Computed values

We ran r²SCAN on Mg at the Ti position (site 1 of 3) in Ti$_4$CoCu$_3$ [P4mm] (substituted fraction x = 1/16) and found that its a is 4.352 angstrom, its cell length c is 5.956 angstrom, its average distance from the dopant site to its 14 nearest neighbors is 2.882 angstrom and its volume change per atom is 1.894 %. We ran PBEsol on Si at the O position in rutile vanadium dioxide [P4$_2$/mnm] (6.25% Si doping) (remark: doubtful: the cell's symmetry or starting geometry may have kept it from a lower structure) and found that its a is 4.605 angstrom, its cell length c is 2.847 angstrom, its average distance from the dopant site to its 3 nearest neighbors is 2.425 angstrom and its volume change per atom is 4.416 %. We ran r²SCAN on Ga substituting for Hg (site 3 of 3) in Cd3Hg3S5Te [P3m1] (1 in 9) and found that its a is 4.260 angstrom, its cell length c is 20.66 angstrom, its average distance from the dopant site to its 4 nearest neighbors is 2.334 angstrom and its volume change per atom is -0.517 %. When a sheet of WSnS$_4$ is calculated with r²SCAN, the a is 3.376 angstrom, the lattice parameter b is 6.272 angstrom and the separation of the outermost nuclei along the surface normal is 3.109 angstrom. When thallium bromide (TlBr) [Cmcm] is calculated with r2SCAN+rVV10, the a is 4.313 angstrom, the lattice parameter b is 12.24 angstrom, the cell length c is 4.979 angstrom, the theoretical density is 7.182 g/cc, the mean nearest-neighbour distance is 3.120 angstrom and the average layer spacing d$_{avg}$ is 6.121 angstrom. In the lab, TlBr (phase not stated) shows a density of 7.615 g/cm³ (single crystal, 180 K). We ran r²SCAN on As substituting for Zn in Cu2ZnSnS4 [I-4] (1 in 4) and found that its a is 5.452 angstrom, its cell length c is 10.94 angstrom, its average distance from the dopant site to its 4 nearest neighbors is 2.507 angstrom and its volume change per atom is 2.546 %. We ran r²SCAN on PtAu$_3$ [R$\bar{3}$m] and found that its a is 2.852 angstrom, its cell length c is 28.77 angstrom, its theoretical density is 19.32 g/cc, its mean nearest-neighbour distance is 2.852 angstrom and its shortest nearest-neighbor distance is 2.852 angstrom. When Ge at the Sb position in tetradymite-type Sb$_2$SeTe$_2$ (substituted fraction x = 1/14) is calculated with r2SCAN+D3(BJ), the a is 4.169 angstrom, the cell length c is 30.60 angstrom, the average distance from the dopant site to its 6 nearest neighbors is 2.971 angstrom and the volume change per atom is -1.216 %. We ran r²SCAN on Ta at the Ti position in Ruddlesden-Popper strontium orthotitanate (substituted fraction x = 1/9) and found that its a is 3.908 angstrom, its cell length c is 12.57 angstrom, its average distance from the dopant site to its 6 nearest neighbors is 1.974 angstrom and its volume change per atom is 0.945 %. When Sb at the P position (next to 4 In) in ordered In$_{0.5}$Ga$_{0.5}$P$_{0.5}$As$_{0.5}$ [P$\bar{4}$m2] (substituted fraction x = 1/8) is calculated with r²SCAN, the a is 4.108 angstrom, the cell length c is 11.71 angstrom, the average distance from the dopant site to its 4 nearest neighbors is 2.735 angstrom and the volume change per atom is 2.083 %. When bromine nitrate (NO$_3$Br) [P2$_1$2$_1$2$_1$] is calculated with HSE06+D3, the a is 4.390 angstrom and the cell length c is 11.51 angstrom. As measured, it has a = 4.032, b = 6.849, c = 12.014 Å (single crystal, 190 K, single-crystal X-ray diffraction, on the paper's own axes). When inverse Heusler Mn$_2$CoGa [F$\bar{4}$3m] is calculated with PBEsol (remark: doubtful), the a is 5.664 angstrom, the theoretical density is 8.721 g/cc, the mean nearest-neighbour distance is 2.452 angstrom and the shortest nearest-neighbor distance is 2.452 angstrom. In experiments on Mn2CoGa (F-43m), a = 5.862 Å (polycrystal, powder XRD). We ran PBEsol on MgHf2Ni9 [P4/mmm] and found that its a is 3.662 angstrom and its cell length c is 10.89 angstrom. We ran r²SCAN on manganese aluminum (MnAl) [Pm$\bar{3}$m] and found that its a is 3.027 angstrom. Measurements on it find a = 2.98 Å (CsCl type). We ran r2SCAN+D3(BJ) on Si substituting for Sb (3-fold site) in stibnite Sb2S3 [Pnma] (1 in 16) and found that its a is 11.46 angstrom, its lattice parameter b is 3.821 angstrom, its cell length c is 11.20 angstrom, its average distance from the dopant site to its 3 nearest neighbors is 2.158 angstrom and its volume change per atom is -0.245 %. We ran PBEsol on MnFe$_2$Al$_3$ [P2/m] (remark: doubtful: the cells may differ in a second way, such as a distortion that only some of them made, so their differences needn't come from the stated change) and found that its a is 4.031 angstrom, its lattice parameter b is 2.907 angstrom and its cell length c is 6.323 angstrom.